CoPtFe2 (Pmmm) was studied in RPBE (remark: doubtful: it relaxed to a cell whose proportions differ from the given one's by over 8%), where its total magnetic moment per atom equals 2.01 Bohr magnetons per atom.
Within HSE06@PBE, defect chalcopyrite Ga2ZnS4 is found to have a computed band-gap energy of 3.19 eV.
Within DFT-PBEsol, KAsTe2 (P4/mbm) is found to have a formation enthalpy of -0.21 eV per atom.
Within r²SCAN+D3(BJ), Nb3WSe7Te (P3m1) (-1.5% equibiaxial strain in (0001)) is found to have a strain energy Es of 6.776 meV per atom and a mean in-plane normal stress in the tension-positive convention of -3.067 GPa.
ZnBe3Se4 (P-43m) was studied in PET-OMat-S (machine-learned potential), where its bulk modulus K equals 68 GPa.
ordered CdS0.75Se0.25 (Pmm2) (+0.8% equibiaxial strain in (001)) was studied in MACE-MPA-0 (machine-learned potential), where its lowest zone-center optical phonon frequency (negative if imaginary) equals 38.73 cm⁻¹.
rock salt HfN was studied in DFT (LDA), where its average DOS within approximately ±0.2 eV of the Fermi level equals 0.302 states/eV per atom and its Fermi velocity averaged over the Fermi surface equals 10.99 10⁵ m/s.
Rh2ZnO4 spinel was studied in HSE06@PBE, where its computed direct band gap equals 2.677 eV. When Rh2ZnO4 (Fd-3m) is measured, the optical gap is 2.1 eV (absorption onset, p-type).
Within DFT-PBE, BiLiK2Cl6 (P4/mmm) is found to have a harmonic mean of the directional hole effective masses of 1.989 m_0, a C11 of 60.75 GPa, a C12 of 7.77 GPa, a C13 of 7.32 GPa and a C33 of 24.46 GPa.
ZrTi3O8 (C222) (-0.8% uniaxial strain along [001]) was studied in rigid-ion Morse (force field), where its atomic volume equals 12.1 Å3/atom.
Au3Pd2Ir (C2/m) (-1.6% equibiaxial strain in (100)) was studied in DFT-PBEsol, where its atomic volume equals 15.6 Å3/atom.
Within PBE0@PBE, Sn2PbSeTe2 (P3m1) is found to have a computed band-gap energy of 0.93 eV.
Within PBE+D4, a sheet of Sb2Se3 is found to have an average in-plane Young's modulus of the sheet of 68.51 N/m.
PbHg4SiP4 (Amm2) was studied in DFT-PBEsol, where its computed band-gap energy equals 0.00 eV.
Within PBE+D3(BJ), NbWMo2S8 (P3m1) (+0.75% biaxial strain in the (0001) plane) is found to have a strain energy Es of 1.509 meV per atom and a mean in-plane normal stress in the tension-positive convention of 2.018 GPa.
low quartz (SiO2) (+2.4% equibiaxial strain in (0001)) was studied in DFT-PBEsol, where its lowest zone-center optical phonon frequency (negative if imaginary) equals 105.4 cm⁻¹, its mean high-frequency relative permittivity equals 2.421, its static refractive index n(0) averaged over directions equals 1.556 and its optical birefringence (extraordinary minus ordinary) equals 0.002. Experiment gives unstrained SiO2 (quartz, P3121) a refractive index of 1.54 (at 633 nm) and a size of the birefringence of 0.009 (amethyst quartz). Experiment gives unstrained SiO2 (α-quartz, P3121) an electronic permittivity of 2.4.
Within HSE06@PBE, Rb6ClBr5 (C2/m) is found to have a computed band-gap energy of 5.27 eV.
A sheet of GeSn3O4 was studied in SCAN, where its computed direct band gap equals 2.991 eV.
Within optB88-vdW, Pd5Ba (P6/mmm) ([11-20], [1-100] shear strain component = +2.25%) is found to have an average DOS within approximately ±0.2 eV of the Fermi level of 0.873 states/eV per atom.
GePbC2 (P-6m2) was studied in DFT (LDA), where its atomic volume equals 16.9 Å3/atom.
Within DFT (LDA), wurtzite AlSb is found to have an atomic volume of 28.4 Å3/atom. When AlSb (F-43m) is measured, the volume is 28.86 Å³/atom (diffraction).
Within optB88-vdW, Nb2Ti2CN3 (Pmmm) (uniaxial strain ε = -1% along [010]) is found to have an average DOS within approximately ±0.2 eV of the Fermi level of 0.405 states/eV per atom.
Within DFT-PBEsol, AlGaSc2O6 (R3) is found to have a formation enthalpy of -3.06 eV per atom.
ordered Sn0.5Si4.5C (P3) (-1% equibiaxial strain in (0001)) was studied in HSE06@PBE, where its computed band-gap energy equals 1.28 eV.